compound & symmetry & functional & atomic volume [Å^3/atom] & experiment \\
\hline
SrCuSeF & P4/nmm & r2SCAN & 18.1 & volume 18.25 Å³/atom (diffraction) \\
PrSbTe & Pnma & PBE & 31.0 & - \\